Calculated properties

compound & space group & system & theory & remark & result & expt. \\
\hline
Hg4BeSe5 & I-4 & - & r²SCAN+rVV10 & - & density ρ 7.72 g cm⁻³; signed distance to the hull of all other phases (positive above) 35 meV per atom; atomization energy per atom 2.39 eV/atom & - \\
SiBCP & P3m1 & - & HSE06 with spin-orbit coupling & - & offset of the lowest direct bandgap above the fundamental bandgap (HSE06 hybrid functional with spin–orbit interaction) 1.95 eV; HSE06 band gap reduction due to spin-orbit coupling 0.02 eV & - \\
ScHfCN & P4/nmm & - & DFT-r2SCAN & - & net magnetic moment μ 0.0 μB per atom & - \\
SbAs3O6 & P212121 & - & DFT-PBEsol & - & bulk elastic modulus 20 GPa & - \\
La4Ga6O15(100) surface & Ima2 & - & DFT-r2SCAN & - & E_surf 1.3 J/m^2 & - \\
WMn3B4 & Pm & - & DFT-r2SCAN & - & V/N 9 Å3/atom & - \\
CaRuAl2 & Cmcm & - & DFT-r2SCAN & - & density ρ 4.05 g cm⁻³; signed distance to the hull of all other phases (positive above) 141 meV per atom; atomization energy per atom 4.33 eV/atom; density of states at the Fermi energy 0.62 per eV per atom & - \\
Sr10(O2)(PO4)6 & P-6 & - & DFT-r2SCAN & - & net magnetic moment μ 0.0 μB per atom & - \\
CeZr5C4N2 & P21/m & - & DFT-PBEsol & - & density ρ 7.15 g cm⁻³; signed distance to the hull of all other phases (positive above) 24 meV per atom; density of states at the Fermi energy 0.33 per eV per atom & - \\
Ta19Nb4Bi2 & P4/mmm & - & DFT-r2SCAN & - & net magnetic moment μ 0.0 μB per atom & - \\
Os5B6 & P63/mmc & - & DFT-r2SCAN & - & density ρ 15.41 g cm⁻³; signed distance to the hull of all other phases (positive above) 0 meV per atom; atomization energy per atom 7.34 eV/atom; density of states at the Fermi energy 0.18 per eV per atom & - \\
Y11Ge10 & I4/mmm & - & DFT-r2SCAN & - & average formation energy E_f for a vacancy set 0.81 eV & - \\
PrNiSb & F-43m & - & r²SCAN+rVV10 & - & density ρ 7.75 g cm⁻³; signed distance to the hull of all other phases (positive above) 53 meV per atom & - \\
TaAgAl(001) surface & P2/m & - & RPBE & - & ΔE_O (RPBE) 2.20 eV & - \\
Fe7AlB6 & Amm2 & - & DFT-r2SCAN & - & bulk elastic modulus 223 GPa & - \\
Bi4Ti9O18 & P-1 & - & DFT-PBEsol & - & V/N 16 Å3/atom & - \\
Cs2NaTlF6 & Fm-3m & (111) surface & r²SCAN+rVV10 & - & E_surf 0.5 J/m^2 & - \\
HfTi3C3N(01-18) surface & R3m & - & RPBE & - & ΔE_N (RPBE) -0.07 eV & - \\
La29As24Te4Se3 & C2/m & - & r²SCAN+rVV10 & - & V/N 31 Å3/atom & - \\
BaCe2Ir5 & R-3m & spin-paired calculation & DFT-r2SCAN & - & formation energy from the elements -0.6 eV/atom & - \\
CuNbO3 & C2/m & - & DFT-r2SCAN & - & density ρ 4.93 g cm⁻³; signed distance to the hull of all other phases (positive above) 32 meV per atom; atomization energy per atom 5.91 eV/atom & - \\
Ac2Pd6Si & Pmmn & - & DFT (LDA) & - & density ρ 11.16 g cm⁻³; signed distance to the hull of all other phases (positive above) -22 meV per atom; density of states at the Fermi energy 0.30 per eV per atom & - \\
Zr4Co7Ga & R-3m & - & DFT-r2SCAN & - & density ρ 8.22 g cm⁻³; signed distance to the hull of all other phases (positive above) 53 meV per atom; atomization energy per atom 5.16 eV/atom; density of states at the Fermi energy 0.68 per eV per atom & - \\
NaLiBi2Se4 & R3m & - & r²SCAN+rVV10 & - & density ρ 6.00 g cm⁻³; signed distance to the hull of all other phases (positive above) 26 meV per atom; atomization energy per atom 3.15 eV/atom & - \\
Cs2SiAs2 & P42/mcm & - & r²SCAN+rVV10 & - & V/N 35 Å3/atom & Cs2SiAs2 (Ibam): volume = 35.06 Å³/atom (diffraction) \\
Zn2SiO5 & Imm2 & - & DFT-r2SCAN & - & bulk elastic modulus 102 GPa & - \\
La3ThW6O24 & P1 & - & DFT-HSE06 & - & theoretical band-gap energy 2.2 eV & - \\
Zr2GeIrTe2 & P-4m2 & - & DFT-PBEsol & - & formation energy from the elements -0.8 eV/atom & - \\
Y4MgS7 & C2/m & - & DFT-r2SCAN & - & density ρ 3.73 g cm⁻³; signed distance to the hull of all other phases (positive above) 35 meV per atom; atomization energy per atom 5.49 eV/atom & - \\
LuInS2(0001) surface & R-3m & - & r²SCAN+rVV10 & may be polar & E_surf 0.7 J/m^2 & - \\
AlB2-type ZrB2 & P6/mmm & dilute Ti solute & DFT-r2SCAN & - & Zr-site substitutional solution enthalpy of Ti -2.90 eV; ΔH_sol(Ti on Zr site) at saturation 0.44 eV; ΔV per Ti-for-Zr substitution -4.6 Å³; solute–vacancy binding energy of Ti substituting for Zr 0.06 eV & - \\
Mg2CdAs2 & P63mc & no spin & DFT-r2SCAN & - & V/N 24 Å3/atom & - \\